We ran HISS on the (11-20) surface of TlCrVI6 (space group P312) (3.5 Å film) and found that its largest spin moment on one atom is 3.763 μB. We ran r2SCAN+D3(BJ)-ATM on Sr4IrO6 (space group R-3c) and found that its largest spin moment on one atom is 0.517 μB. When CuSO₃ (space group #12) is calculated with TM, the largest spin moment on one atom is 0.550 μB. We ran DFT-HSE06 on a tungsten substitutional on silicon (WSi) in magnesium orthosilicate (space group #36) (substituted fraction x = 1/10) (remark: doubtful: two programs disagree under PBEsol) and found that its largest spin moment on one atom is 0.973 μB. When a neutral manganese vacancy (VMn) in MnFeCo₂ intermetallic (space group #119) (32-site supercell) is calculated with DFT-PBEsol (remark: doubtful), the largest spin moment on one atom is 2.321 μB. When La2YIrO7 (space group Ama2) is calculated with HISS, the largest spin moment on one atom is 1.137 μB. When CuMnBiSe3 (space group P21/m) is calculated with HISS (remark: not the ground state), the largest spin moment on one atom is 4.612 μB. We ran DFT-HSE06 on the (100) face of TiVO₄ (titanium vanadium oxide) (space group #109) (film 9.7 angstroms in thickness) and found that its largest spin moment on one atom is 1.535 μB. Experimentally, Ni3V2O8 (Cmce) has an ordered moment of 2.4 μB (single crystal, for Ni, 0.1 K, single-crystal neutron diffraction). We ran HLE16 on nickel orthovanadate (space group #64) and found that its largest spin moment on one atom is 1.467 μB. When Mo₃VSe₈ (molybdenum vanadium selenide) (space group #187) is calculated with DFT-HSE06, the largest spin moment on one atom is 1.254 μB. We ran optB86b-vdW on Ca₁₄Mg₄SN₁₁ (space group #1) and found that its largest spin moment on one atom is 0.107 μB. When MgCr₂Te₄ (magnesium chromium telluride) (space group #141) is calculated with vdW-DF2, the largest spin moment on one atom is 2.935 μB.